crystal; symmetry; case; method; remark; volume [Å³/atom]; measured
TlScF6; R-3; +1.2% uniaxial strain along [0001]; TM; -; 14.3; -
Ni₉Cu₂Ag; #12; -; PBEsol; doubtful: it relaxed to a cell whose proportions differ from the given one's by over 8%; 11.1; -
NbTi₂Ru; #123; -; rev-vdW-DF2; -; 15.8; -
Nb₆WZn; #139; -; r2SCAN; -; 17.3; -
Nb6V4CrFe; C2/m; -; PBEsol; -; 14.8; -
YAuS₂; #10; -; PBEsol; -; 22.4; -
La₂AgPt₅Al₄; #65; -; HSE06; -; 18.4; -
WMo₅; #12; -; PBEsol; -; 15.4; -
C; Fd-3m; -1.5% uniaxial strain along [110]; AM05; -; 5.5; unstrained C (Fd-3m): volume 5.67 Å³/atom (diffraction)
Cu₂Sc₂STe₃; #5; -; r2SCAN; -; 23.4; -
Ba2AgCu; R3m; -; HSE06; -; 40.3; -
NiCu; #141; -; r2SCAN; -; 10.9; -